Calculated properties

| compound | space group | functional | cell volume per atom [Å^3/atom] | measured |
|---|---|---|---|---|
| alpha-quartz SiO2 | P3221 | DFT-r2SCAN | 12.6 | volume 12.56 Å³/atom (diffraction) |